Calculations on V₂Cr₃ [I4/mmm] (+1% equibiaxial strain in (110)) with r2SCAN (remark: without LO-TO splitting) yield a highest Γ-point phonon frequency of 337 1/cm.
Calculations on Ni6TaSb [Cmmm] with PBEsol (remark: without LO-TO splitting) yield a highest Γ-point phonon frequency of 272 1/cm.
With BEEF-vdW, we obtain for α-Li₂O (uniaxial [001] strain of +4.5%, laterally clamped) (remark: without LO-TO splitting) a highest Γ-point phonon frequency of 516 1/cm. Measurements on unstrained Li2O (antifluorite, Fm-3m) find a highest zone-centre phonon of 520 cm⁻¹ (powder, Raman spectroscopy).
Calculations on In2Ga3BSb6 [Pmm2] with PET-OMat-S (machine-learned potential) (remark: without LO-TO splitting) yield a highest Γ-point phonon frequency of 443 1/cm.
Calculations on VTi₂SiC₄ [P3m1] with GFN1-xTB (tight binding) (remark: without LO-TO splitting) yield a highest Γ-point phonon frequency of 754 1/cm.
Calculations on AlInSbBi [Pmm2] with PET-MAD-S 1.6 (machine-learned potential) (remark: without LO-TO splitting) yield a highest Γ-point phonon frequency of 299 1/cm.
With MACE-MPA-0 (machine-learned potential), we obtain for Pd₇Li [Fm3̄m] (remark: without LO-TO splitting) a highest Γ-point phonon frequency of 284 1/cm.
With r2SCAN, we obtain for B6Ge [R-3m] (remark: without LO-TO splitting) a highest Γ-point phonon frequency of 976 1/cm.
Calculations on ordered Mg₀.₇₅Cd₀.₂₅Te [P4̄3m] with r2SCAN (remark: without LO-TO splitting) yield a highest Γ-point phonon frequency of 270 1/cm.
With PBEsol, we obtain for InVSe₂ [P6̄m2] ([0001]–[11̄00] shear strain: +1.5%) (remark: without LO-TO splitting) a highest Γ-point phonon frequency of 384 1/cm.
With SevenNet-l3i5 (machine-learned potential), we obtain for Ag₅Pd [R32] (remark: without LO-TO splitting) a highest Γ-point phonon frequency of 161 1/cm.
Calculations on Lu₂AsTe [R3m] with SevenNet-0 (machine-learned potential) (remark: without LO-TO splitting) yield a highest Γ-point phonon frequency of 173 1/cm.
With PBEsol, we obtain for B2 MgLa (remark: without LO-TO splitting) a highest Γ-point phonon frequency of 205 1/cm.
With PBEsol, we obtain for LiBiS₂ [R3̄m] (-1.5% equibiaxial strain in (0001)) (remark: without LO-TO splitting) a highest Γ-point phonon frequency of 276 1/cm.
Calculations on Heusler Co2MnSb [Fm-3m] (at 1.5 GPa) with CHGNet 0.3.0 (machine-learned potential) (remark: without LO-TO splitting) yield a highest Γ-point phonon frequency of 148 1/cm.
Calculations on BeZnHgTe3 [Cc] with SevenNet-l3i5 (machine-learned potential) (remark: without LO-TO splitting) yield a highest Γ-point phonon frequency of 375 1/cm.
Calculations on ZrAu2Al [Fm-3m] with PBEsol (remark: without LO-TO splitting) yield a highest Γ-point phonon frequency of 200 1/cm.
Calculations on Li₄CaN₂ [I4₁/amd] with PBEsol (remark: without LO-TO splitting) yield a highest Γ-point phonon frequency of 792 1/cm.
Calculations on Ta₂CSb [P6₃/mmc] with r2SCAN (remark: without LO-TO splitting) yield a highest Γ-point phonon frequency of 611 1/cm.
With PET-OMat-S (machine-learned potential), we obtain for Mn2FeGe [F-43m] (remark: without LO-TO splitting) a highest Γ-point phonon frequency of 259 1/cm.
Calculations on pyroxene-type BiGaO₃ ((010)-plane biaxial strain: +1.5%, cell clamped out of plane) with r2SCAN (remark: without LO-TO splitting) yield a highest Γ-point phonon frequency of 726 1/cm.
Calculations on RbAgSnCl₆ [P312] with PBEsol (remark: without LO-TO splitting) yield a highest Γ-point phonon frequency of 288 1/cm.
With PET-OMat-S+D3(BJ) (machine-learned potential), we obtain for CB4Cl6O [R3m] (at 1.5 GPa) (remark: without LO-TO splitting) a highest Γ-point phonon frequency of 2146 1/cm.
With SG4, we obtain for ZrAuGa₂ [P4/mmm] (pressurized to 1.5 GPa) (remark: without LO-TO splitting) a highest Γ-point phonon frequency of 236 1/cm.